First-principles data

PBE run on CsCl-type MgAu finished: cell volume per atom = 18.1 A^3/atom [experimental value: volume 17.31 Å³/atom (diffraction)]